Computed values

Formula & Space group & System & Method & Remark & Result & measured \\
\hline
K$_3$TaSeTe$_3$ & R3m & uniaxial ε_[0001] = +1%, ε$_⊥$ = 0 & r2SCAN & - & hole conductivity effective mass (directional harmonic mean) 0.717 m_e & - \\
CrZn12 & Im-3 & - & optB88-vdW & not the ground state & computed energy gap 0.00 eV & - \\
MgAl$_2$Se$_2$Te$_2$ & C2 & - & SCAN & doubtful & hole conductivity effective mass (directional harmonic mean) 0.891 m_e & - \\
La$_3$IrCuNiAl$_3$ & P$\bar{6}$2m & - & PET-OMat-S (machine-learned potential) & - & elastic stiffness coefficient c$_{44}$ 38.08 GPa; ν$_{VRH}$ 0.339; longitudinal wave speed c$_L$ in a polycrystal 3.915 km/s; isotropic aggregate V$_S$ 1.934 km/s; Debye temperature Θ$_D$ from the average sound velocity 234.0 K & - \\
CBrN & P4/nmm & - & r2SCAN+rVV10 & - & computed energy gap 5.32 eV & - \\
Mg$_4$RhCd$_2$Ag & R$\bar{3}$m & - & SevenNet-0 (machine-learned potential) & - & bulk modulus B$_0$ 62 GPa & - \\
In$_2$Al$_4$As$_5$P & P3m1 & - & WC & doubtful: it includes the strain energy of another functional's geometry & ΔH$_f$ -0.35 eV atom⁻¹ & - \\
Au2AgSn & R3m & - & HSE12+SOC & - & near-Fermi-level density of states (DOS, window half-width ≈ 0.2 eV) 0.245 states/eV per atom & - \\
MgAg2GeTe4 & P1 & - & evGW0@r2SCAN & - & computed energy gap 0.62 eV & - \\
ZrCu2Sb & P63/mmc & - & AM05 & - & near-Fermi-level density of states (DOS, window half-width ≈ 0.2 eV) 0.557 states/eV per atom & - \\
Sr$_3$LaAg$_4$ & R$\bar{3}$m & - & PET-OMAD-S (machine-learned potential) & without LO-TO splitting & maximum zone-center phonon frequency (no LO-TO splitting) 124 cm-1 & - \\
Sr$_6$AsP$_2$At$_3$ & C2/c & - & HSE06 & - & volume per atom 36.5 Å³/atom & - \\
LaHfSbO6 & P312 & +1% biaxial strain in the (11-20) plane, other dimensions held & HSE06 & - & computed minimum vertical band gap 5.191 eV; median optical excitation energy 10.80 eV; total energy per atom referenced to zero strain 2.377 meV per atom; average in-plane normal stress (+ tensile, − compressive) 2.980 GPa & - \\
Ca$_2$CrO$_3$Cl & P4/nmm & - & LDA & - & bulk modulus B$_0$ 94 GPa & - \\
CdZnPbSe4 & I-4 & - & PET-OMat-S (machine-learned potential) & - & elastic stiffness coefficient c$_{44}$ 20.03 GPa; ν$_{VRH}$ 0.258; longitudinal wave speed c$_L$ in a polycrystal 2.770 km/s; isotropic aggregate V$_S$ 1.583 km/s; Debye temperature Θ$_D$ from the average sound velocity 169.7 K & - \\
SnSi$_4$O$_9$ & C2 & P = 1.5 GPa & r2SCAN+rVV10 & doubtful & m$_e$* 1.40 m_e & - \\
AgSnBi & P$\bar{4}$3m & - & LDA & - & near-Fermi-level density of states (DOS, window half-width ≈ 0.4 eV) 0.526 states/eV per atom & - \\
Fr$_2$HfH$_6$ & P$\bar{3}$m1 & - & PET-MAD-S 1.6 (machine-learned potential) & - & ΔH$_f$ -0.12 eV atom⁻¹ & - \\
KSeO4 & P-1 & - & HSE06 & - & computed minimum vertical band gap 5.401 eV & - \\
PbMg7S6Se2 & P3m1 & - & PBEsol & - & volume per atom 24.7 Å³/atom & - \\
HfTiRh6In4 & Amm2 & - & vdW-DF-C09 & - & near-Fermi-level density of states (DOS, window half-width ≈ 0.4 eV) 0.502 states/eV per atom & - \\
MgHgZnTe3 & Imm2 & - & LDA & - & computed minimum vertical band gap 0.816 eV & - \\
TiMnRhGe & F-43m & - & BEEF-vdW & - & volume per atom 13.5 Å³/atom & - \\
LaMnO$_3$ & Pnma & - & r2SCAN & - & cell parameter a 5.545 angstrom; lattice parameter b 7.823 angstrom; c-axis length 5.544 angstrom; mass density 6.680 g cm⁻³; ⟨d$_{NN}$⟩ 2.075 angstrom & a = 5.542, b = 5.732 Å (orthorhombic perovskite, on the paper's own axes), density = 6.84 g/cm³ \\